crystal; symmetry; case; method; remark; result; experimental value
defect chalcopyrite HgGa2Se4; I-4; on the r2SCAN+rVV10 structure; DD-r2SCANH with spin-orbit coupling; -; computed Eg^dir 1.98 eV; smallest direct gap 1.95 eV (thiogallate, 300 K, optical)
Ce1 S1; No. 225; -; vdW-DF3-opt2; -; compression modulus 94 GPa; bulk modulus 82 GPa (static compression)
As2 Ge1 Mn1; No. 122; -; MS2; -; Mn spin magnetic moment ms 3.97 μB; -
rock-salt PbTe; Fm-3m; -; LDA; -; compression modulus 49 GPa; bulk modulus 38.9 GPa (NaCl-type, 298 K, X-ray diffraction)
bismuthinite (Bi2S3); No. 62; -; HSE06; -; ε∞ 10.0; electronic permittivity 10.9 (orthorhombic)
I4 Si1; No. 205; -; PBEsol; -; ΔEf -0.33 eV/atom; formation enthalpy -45.3 kcal/mol, or -0.393 eV/atom (298 K)
Sn3 Zr5; No. 193; -; LDA; -; volume per atom 21.6 Å³ per atom; -
Co2 Fe1 Ga1; No. 225; -; BLYP; -; lattice parameter a 5.806 angstrom; a = 5.737 Å
double perovskite Cs2NaFeCl6; -; -; PBEsol; -; ΔEf -1.55 eV/atom; -
Br5 Rb1 Sn2; No. 140; -; PBEsol; -; ΔEf -1.04 eV/atom; -
stannite Cu2ZnGeSe4; No. 121; on the r2SCAN structure; HSE06 with spin-orbit coupling; -; computed Eg^dir 0.72 eV; Cu2ZnGeSe4 (I-4): band gap 1.38 eV (powder, diffuse reflectance)
AlB2-type TbB2; -; -; r2SCAN; -; "lattice parameter a 3.302 angstrom; lattice parameter c 3.904 angstrom"; a = 3.28, c = 3.86 Å (hexagonal)
Pb3(B3O7)(NO3); Pnma; -; vdW-DF3-opt2; -; "lattice parameter a 10.357 angstrom; unit-cell parameter b 8.045 angstrom; lattice parameter c 11.070 angstrom"; a = 10.348, b = 7.891, c = 11.212 Å (293 K, diffraction, on the paper's own axes)
Br2 Co1; No. 164; -; optB86b-vdW; -; "isotropic shear modulus 11.3 GPa; isotropic modulus of elasticity E 29.5 GPa; isotropic Poisson ratio ν 0.303; stiffness matrix element C11 59.5 GPa; stiffness matrix element C12 29.0 GPa; stiffness matrix element C13 10.3 GPa"; -
titanite-type CaSi2O5; No. 15; -; r2SCANh; -; ΔEf -3.15 eV/atom; CaSi2O5 (P-1): formation enthalpy -2483 kJ/mol (by high-temperature oxide melt calorimetry)
Na2 O3 Si1; No. 36; -; LAK; -; volume per atom 12.6 Å³ per atom; volume 12.58 Å³/atom (diffraction)
1T-FeI2; -; -; vdW-DF3-opt2; -; Fe spin magnetic moment ms 3.38 μB; ordered moment 3.7 μB (for Fe)
Cs2MgSn3Se8; P212121; -; PBEsol; -; computed bandgap 1.15 eV; band gap 1.92 eV (orthorhombic)
tetragonal rutile SnO2; -; -; r2SCAN; -; highest Γ phonon frequency (with NAC) 764 cm^-1; -
3R-LaCuO2; -; -; r2SCAN+D4; -; "lattice parameter a 3.841 angstrom; lattice parameter c 16.867 angstrom"; a = 3.833, c = 17.092 Å (delafossite)
B2 YIr; -; -; r2SCANh; -; Ir spin magnetic moment ms 0.35 μB; -
Cl3 Hg1 Tl1; No. 62; -; revPBE+D3; D3 may have made this false; "lattice parameter a 9.373 angstrom; unit-cell parameter b 4.425 angstrom; lattice parameter c 14.874 angstrom"; a = 9.16, b = 4.355, c = 14.04 Å (powder X-ray diffraction, on the paper's own axes)
Rb2CuVS4; Fddd; -; PBE; -; computed Eg^dir 1.52 eV; -
Bi2Mo2O9; P21/c; -; HSE06+D3; D3 may have made this false; εs 31.5; static permittivity 38 (ceramic, at microwave frequency)
O6 Rb1 Te2 Y1; No. 62; -; r2SCAN+D3; -; "lattice parameter a 13.656 angstrom; unit-cell parameter b 6.065 angstrom; lattice parameter c 8.460 angstrom"; a = 13.728, b = 6.041, c = 8.632 Å (298 K, diffraction, on the paper's own axes)
CdCl2-type MnCl2; -; -; BLYP; it relaxed far from the starting structure; "lattice parameter a 3.786 angstrom; lattice parameter c 31.288 angstrom"; a = 3.711 Å (hexagonal)
cubic perovskite CsSnCl3; -; -; rVV10; -; lattice parameter a 5.576 angstrom; a = 5.589 Å (powder XRD)
scheelite-type PbMoO4; -; -; AM05; -; "isotropic shear modulus 24.6 GPa; isotropic modulus of elasticity E 66.0 GPa; isotropic Poisson ratio ν 0.340; stiffness matrix element C11 105 GPa; stiffness matrix element C12 62.0 GPa; stiffness matrix element C13 49.8 GPa"; shear modulus 24 GPa, Young's modulus 66 GPa, Poisson's ratio 0.35, C11 109 GPa (wulfenite, 298 K), C12 68 GPa (wulfenite, 298 K), C13 52.8 GPa (single crystal)
PbVO2(SeO3)F; Pbca; on the r2SCAN structure; an optimally tuned hybrid with spin-orbit coupling; -; computed bandgap 4.73 eV; PbVO2(SeO3)F (orthorhombic): band gap 2.69 eV
Ga1 K1 Se4 Sn1; No. 23; on the r2SCAN+rVV10 structure; an optimally tuned hybrid with spin-orbit coupling; -; computed bandgap 3.22 eV; Ga1 K1 Se4 Sn1 (γ, cubic, Pa-3): band gap 2.1 eV
Ag8GeS6; Pna21; on the r2SCAN structure; G0W0@r2SCAN, plus r2SCAN's shift by spin-orbit coupling; -; computed bandgap 1.49 eV; band gap 1.39 eV (single crystal, photocurrent quantum yield spectra)
B20 PtAl; P213; -; r2SCAN0; -; volume per atom 14.3 Å³ per atom; -